Computed values

Crystal & Space group & experiment & Method & Volume [Å³/atom] \\
\hline
TaO(AsO4) & Cmc21 & - & r2SCAN meta-GGA & 15.6 \\
LiCdGa3Sb4 & I222 & - & r²SCAN+rVV10 & 27.1 \\
CsBiF6 & R-3 & - & PBE0 & 30.9 \\
TlVI4 & I41/a & - & r²SCAN+U+rVV10 & 41.0 \\
LuYAl2O6 & Pmn21 & - & DFT (PBE) & 10.3 \\
CsNa4Hg & I4/mcm & - & r2SCAN meta-GGA & 46.7 \\
Sr2FeOsO6 & Fm-3m & - & r²SCAN+U & 12.2 \\
BaF2 & P4/nmm & BaF2 (Fm-3m): volume 19.86 Å³/atom (diffraction) & r²SCAN0 & 17.9 \\
LuMn2 & Cmcm & - & r2SCAN meta-GGA & 18.9 \\
BaSbAs & Cmmm & - & r²SCAN+rVV10 & 31.7 \\
MnPS4 & C2/m & - & r²SCAN+rVV10 & 20.7 \\
LiMnPd3O5 & F222 & - & r²SCAN+U & 11.8 \\
ZrSe3 & P21/m & volume 23.89 Å³/atom (diffraction) & r²SCAN+D3 & 24.0 \\
K2Na2WO5 & C2/m & - & r²SCAN+rVV10 & 15.8 \\
SbTeBr & Pnma & - & r²SCAN+rVV10 & 32.8 \\
SiO2 & R-3 & SiO2 (P3221): volume 12.56 Å³/atom (diffraction) & r2SCAN meta-GGA & 17.9 \\
Lu2AuO2I3 & P-1 & - & r2SCAN meta-GGA & 29.5 \\
Cs2TlVS4 & I-42m & - & DFT (PBE) & 34.0 \\
LiBeGe & P-6m2 & - & r2SCAN meta-GGA & 13.4 \\
Li2MgTiO4 & P2/c & - & r2SCAN meta-GGA & 8.9 \\
LaTi2Be9 & R-3m & - & DFT (PBE) & 11.9 \\
BaAgBi & P63/mmc & volume 32.39 Å³/atom (diffraction) & r²SCAN+rVV10 & 32.7 \\
CdSO4 & P6222 & CdSO4 (Pmn21): volume 12.12 Å³/atom (diffraction) & r2SCAN meta-GGA & 14.1 \\
RaZn2Si2 & I4/mmm & - & r2SCAN meta-GGA & 21.4 \\
ordered Hf0.5Zr0.5I2 & Pm & - & HSE06 hybrid DFT & 36.3 \\
Li2Mn(OH)6 & P31c & - & r2SCAN meta-GGA & 7.1 \\
TlMnBr3 & Pnma & - & r²SCAN+U & 29.5 \\
BaCa(CO3)2 & P21/m & volume 13.32 Å³/atom (diffraction) & r2SCAN meta-GGA & 13.3 \\
Cs2PtIrO6 & P-3m1 & - & r2SCAN meta-GGA & 18.7 \\
Li3AlF6 & Fm-3m & - & PBE0 & 10.2 \\
TaWC2 & P63/mmc & - & r2SCAN meta-GGA & 10.9 \\
CsZnSb & P63/mmc & - & DFT (PBE) & 37.7 \\